Simulation summary

Compound	Space group	Theory	Remark	Largest on-site spin moment [μ_B]	expt.
FeCuBi2O6	R3	r2SCAN meta-GGA	not the ground state; doubtful	3.321	-
copper(II) fluoride	Cmce	rVV10	not the ground state	0.732	CuF2 (monoclinic distorted rutile, P21/c): ordered moment = 0.75 μB (for Cu, neutron powder diffraction)